[r2SCAN] HfMnIrAl (space group I-4m2): ΔHf = -0.72 eV/atom
[r2SCAN] ScNi4Pt (space group F-43m): ΔHf = -0.44 eV/atom
[r2SCAN] MgTi2Pt3 (space group Cmmm, #65): ΔHf = -0.95 eV/atom
[r2SCAN+U] TBCCO-2234 (Tl-2234): ΔHf = -1.87 eV/atom
[r2SCAN] half-Heusler LiAlSi: ΔHf = -0.25 eV/atom
[r2SCAN] FePt4 (space group R-3m): ΔHf = -0.14 eV/atom
[r2SCAN] Nb4GeSiC2 (space group P-6m2): ΔHf = -0.60 eV/atom
[r2SCAN+rVV10] RbTl2PuI6 (space group R3): ΔHf = -1.17 eV/atom
[r2SCAN+rVV10] TeSe2 (space group P1, #1): ΔHf = 0.02 eV/atom
[r2SCAN] Li2La2Ge3 (space group Cmcm): ΔHf = -0.81 eV/atom
[r2SCAN+U+rVV10] MnCrCl6 (space group C2, #5): ΔHf = -1.33 eV/atom
[r2SCAN] Gd4MgRh (space group F-43m, #216): ΔHf = -0.36 eV/atom
[r2SCAN] Ca2Pt3AuGa4 (space group P-4m2): ΔHf = -0.86 eV/atom
[r2SCAN+rVV10] K3RuBr6 (space group P2_1/c, #14): ΔHf = -1.32 eV/atom
[r2SCAN] SrAu3Ga (space group I4mm): ΔHf = -0.60 eV/atom
[r2SCAN+rVV10] Na2ThSnTe4 (space group P2/m, #10): ΔHf = -1.07 eV/atom
[r2SCAN+rVV10] K3NaCe2S6 (space group C2/m): ΔHf = -1.84 eV/atom
[r2SCAN] BaFeN3 (space group C2/m, #12): ΔHf = -0.39 eV/atom
[r2SCAN+rVV10] Rb2LiSbS4 (space group Fddd): ΔHf = -1.00 eV/atom
[r2SCAN+rVV10] Rb3OsCl8 (space group P6_3mc, #186): ΔHf = -1.50 eV/atom
[r2SCAN+U+rVV10] TlNiBr3 (space group Pnma, #62): ΔHf = -0.78 eV/atom
[r2SCAN] ScTaCo4 (space group F-43m): ΔHf = -0.14 eV/atom
[r2SCAN+rVV10] Ca2Y3Te6 (space group C2/m, #12): ΔHf = -1.77 eV/atom
[r2SCAN+U] CuFe(PO4)2 (space group P2_1/m, #11): ΔHf = -1.89 eV/atom
[r2SCAN+U] BaZnMn2F8 (space group P2/m): ΔHf = -3.09 eV/atom
[r2SCAN+rVV10] iridium(III) fluoride (space group C2/m, #12): ΔHf = -1.44 eV/atom [experimental value: Ir2F6 (R-3c): formation enthalpy -1013 kJ/mol, or -1.312 eV/atom (0 K)]
[r2SCAN] LaPtGa4 (space group Cmcm, #63): ΔHf = -0.74 eV/atom
[r2SCAN] Dy3FeGaS7 (space group P6_3, #173): ΔHf = -1.76 eV/atom
[r2SCAN] Li2USe3 (space group Cmmm, #65): ΔHf = -1.51 eV/atom
[r2SCAN] Pd3BiSb2 (space group Cmcm, #63): ΔHf = -0.39 eV/atom
[r2SCAN] ZrTaZn6 (space group P4/mmm, #123): ΔHf = -0.19 eV/atom
[r2SCAN+U] BaLaBiFeO6 (space group Cm, #8): ΔHf = -2.37 eV/atom